2H-CdI2: calculated and measured properties

Shear modulus. Calculations give 8.55 GPa with rVV10, 9 GPa with r2SCAN+rVV10 and 11.15 GPa with DFT-LDA. Measurements give 8.51 GPa (CdI2 type, 298 K, Hill average of single-crystal elastic constants, Brillouin scattering).

Band gap. Calculations give 3.28 eV with HSE06 hybrid DFT, 2.19 eV with optB88-vdW, 2.28 eV with GGA-PBE, 3.93 eV with PBE0@PBE, 2.80 eV with r2SCAN+D4, 1.76 eV with LDA+SOC, 2.77 eV with r2SCAN meta-GGA, 1.97 eV with LDA (VWN), 3.96 eV with PBE0, 2.10 eV with GGA-PBEsol, 2.11 eV with DFT-LDA, 2.36 eV with PBE+D3, 3.13 eV with HSE06@PBE and 2.29 eV with PBE+D3(BJ). Experiment gives 3.48 eV (an indirect gap, at 77 K, by optical absorption, on a single crystal).

Cohesive energy. Calculations give 2.12 eV/atom with r2SCAN+rVV10 and 1.92 eV/atom with r2SCAN meta-GGA. Measurements give 126 kcal/mol, or 1.821 eV per atom (CdI2 type).

Formation energy. Calculations give -0.955 eV/atom with PBE+D3, -0.728 eV/atom with r2SCAN meta-GGA, -1.016 eV/atom with PBEsol+D3(BJ), -0.678 eV/atom with HSE06+D3, -0.569 eV/atom with rev-vdW-DF2, -0.71 eV/atom with r2SCAN+rVV10, -0.692 eV/atom with HSEsol, -0.721 eV/atom with r2SCAN+D4, -0.882 eV/atom with PET-OMAD-S+D3(BJ) (machine-learned potential), -0.569 eV/atom with optB86b-vdW, -0.879 eV/atom with PBE+D3(BJ) and -0.863 eV/atom with SevenNet-l3i5+D3(BJ) (machine-learned potential). Experiment gives -48 kcal/mol, or -0.694 eV/atom (formation enthalpy, CdI2 type, 298 K) and -203 kJ/mol, or -0.701 eV/atom (formation enthalpy, CdI2 type).

Bulk modulus. Calculations give 22.15 GPa with DFT-LDA, 20.58 GPa with rVV10 and 19 GPa with r2SCAN+rVV10. Measurements give 18.04 GPa (CdI2 type, 298 K, isothermal, Hill average of single-crystal elastic constants, Brillouin scattering).

Density. Calculations give 5.93 g/cm³ with HSE06+D3, 5.53 g/cm³ with r2SCAN+D4, 5.3 g/cm³ with r2SCAN meta-GGA, 5.724 g/cm³ with PBE+D3(BJ), 5.65 g/cm³ with r2SCAN+rVV10, 5.66 g/cm³ with optB86b-vdW, 5.55 g/cm³ with rVV10, 5.57 g/cm³ with HSEsol and 5.63 g/cm³ with rev-vdW-DF2. Measurements give 5.67 g/cm³ (α (C6)) and 5.679 g/cm³ (CdI2 type, X-ray density).

Lattice constant a. Calculations give 4.243 Å with PBE+D3(BJ), 4.254 Å with r2SCAN+rVV10 and 4.312 Å with rVV10. Experiment gives 4.24 Å, 4.25 Å (C6) and 4.26 Å (CdI2 type (C6)).

Lattice constant c. Calculations give 6.816 Å with PBE+D3(BJ), 6.804 Å with rVV10 and 6.9 Å with r2SCAN+rVV10. In the lab it is 6.84 Å (CdI2 type), 6.855 Å, 6.835 Å (α (C6)) and 6.849 Å (C6).